Crystal, Space group, System, Functional, Average volume per atom [Å^3/atom], observed
cubic Ir₄LaSr, F4̄3m, -, PBEsol+U, 19, -
CdZn3O4, P-43m, -, PET-OMAD-S (machine-learned potential), 13, -
tetragonal Ca₂Pd, I4/mcm, -, BEEF-vdW, 29, -
CdSnPAs, I212121, -, r²SCAN, 27, -
tetragonal AlHf₂, I4/mcm, -, r²SCAN, 20, -
rhombohedral MgPb₂SnTe₄, R3m, +1% biaxial strain parallel to (112̄0), r²SCAN, 33, -
orthorhombic Mo₃Rh₅, Amm2, -, r²SCAN, 14, -
monoclinic Li₂Nb₃O₁₆Ta₃, C2, -, PBEsol, 11, -
YFe2Ga2C, P4/mmm, -1.5% biaxial strain in the (001) plane, SOGGA, 13, -
cubic IrSiV, F4̄3m, -, PBEsol, 15, -
tetragonal AgIr₇, P4/mmm, -1.5% biaxial strain parallel to (110), PBEsol, 14, -
tetragonal BeCs₂O₂, I4/mmm, -, PBEsol, 24, -
hexagonal GeSi, P6₃mc, -, r2SCAN+SOC, 21, -
KInSe2, P-3m1, -, PET-OMAD-S (machine-learned potential), 27, KInSe2 (C2/c): volume 31.17 Å³/atom (diffraction)
rhombohedral Ba₄BrHN₂, R3̄m, -, HSE06, 27, -
cubic Ca₄O₃Te, Pm3̄m, -, PET-MAD-S 1.6 (machine-learned potential), 20, -
monoclinic B₂BaCdO₆Sr, Cm, -, r²SCAN, 13, -
orthorhombic vanadium monoboride, Pnma, -, r²SCAN, 9, "VB (Cmcm): volume 9.16 Å³/atom (295 K, diffraction)"
Ga2SeTe2, Imm2, at 8 GPa, PET-MAD-S 1.6 (machine-learned potential), 25, -
tetragonal Ba₂S₂Se₂Ta, I4/mmm, -, LDA, 26, -
monoclinic AuClI₂Rb₄, P2/m, -, PBEsol+D3, 42, -
cubic cadmium selenide, F4̄3m, -, r²SCAN, 29, CdSe (P63mc): volume 28.05 Å³/atom (diffraction)
orthorhombic titanium monoselenide, Pnma, -, r²SCAN, 18, volume 17.56 Å³/atom (diffraction)
rhombohedral KLuO₂, R3m, -, r²SCAN, 15, -